We ran HSE on zirconium titanate [P2/c, #13] (under biaxial strain of +2% in the (010) plane) (remark: doubtful: the step to a band edge, which was taken from another method's bands, may not hold here) and found that its calculated band gap is 4.4 eV. In experiments on unstrained ZrTiO4 (alloy, Pbcn), the band gap is 3.65 eV (diffuse reflectance at room temperature). We ran GGA-PBE on rutile titanium(IV) oxide [P4₂/mnm, #136] ((100)-plane biaxial strain: +1.5%, cell clamped out of plane) and found that its calculated band gap is 1.8 eV. Experiment gives unstrained TiO2 (rutile, P42/mnm) a band gap of 2.9 eV (indirect). When YScInN₃ [P3m1, #156] is calculated with DFT-LDA, the calculated band gap is 1.1 eV. We ran GGA-PBE on Tl₄GeSnF₁₂ [P3̄m1, #164] and found that its calculated band gap is 4.1 eV. When trilithium arsenide [P6₃/mmc, #194] (same cell size and shape as Li₃Sb) is calculated with HSE06@PBE, the calculated band gap is 1.5 eV. We ran GGA-PBE on VNbMo₂O₁₀ [P4mm, #99] ([001], [100] shear strain component = +2.4%) and found that its calculated band gap is 0.0 eV. When Li₂BiNbO₆ [R3, #146] (+1.5% [0001] uniaxial strain, lateral dimensions fixed) is calculated with HSE06@PBE, the calculated band gap is 3.0 eV. When Si₂GeO₆ [C222, #21] (under biaxial strain of -2% in the (100) plane) is calculated with GLLB-SC, the calculated band gap is 8.2 eV. We ran WC on Pt₂Al₃ [P3̄m1, #164] (pressurized to 10 GPa) and found that its calculated band gap is 0.0 eV. We ran GGA-PBE on CsAu₃AsCl [P3m1, #156] and found that its calculated band gap is 0.6 eV. When a sheet of Zn3CdBr8 is calculated with HSE, the calculated band gap is 4.7 eV. We ran GGA-PBEsol on trihafnium tetranitride [I4̄3d, #220] and found that its calculated band gap is 1.8 eV. As measured, Hf3N4 (cubic (c-Hf3N4), I-43d) has a band gap of 1.8 eV. When SrSnO₂ [P4mm, #99] is calculated with HSE06@PBE, the calculated band gap is 1.5 eV. When Sc₄AlN₅ [R3̄m, #166] is calculated with optB88-vdW, the calculated band gap is 0.2 eV. We ran HSE on Cd₄SeTe₃ [Cm, #8] (Cm configuration, 46% heteroatomic pairs) and found that its calculated band gap is 1.5 eV. When Al₄Se₃S [P3m1, #156] (same cell size and shape as Ga₄Se₃S) is calculated with HSE06@PBE, the calculated band gap is 1.7 eV.